Calculated properties

- Zn15CrHf16O48 in P1: r2SCAN compression modulus 198 GPa
- Bi4Te3S3 in R3m: r²SCAN+D4 compression modulus 30 GPa
- MnCo5Ga4 in P4/mmm: r2SCAN compression modulus 177 GPa
- Pd6Ag3Te in P2_1/m: r2SCAN compression modulus 136 GPa
- BiSb2Te3 in P-3m1: r²SCAN+D4 compression modulus 30 GPa
- Mg2CdWO6 in R3: r2SCAN compression modulus 141 GPa
- Ho2Ti2O7 in Fd-3m: r2SCAN compression modulus 210 GPa [experiment: bulk modulus 193.5 GPa (single crystal, resonant ultrasound spectroscopy)]
- ordered CdTe0.25S0.75 in R3m: r²SCAN+rVV10 compression modulus 56 GPa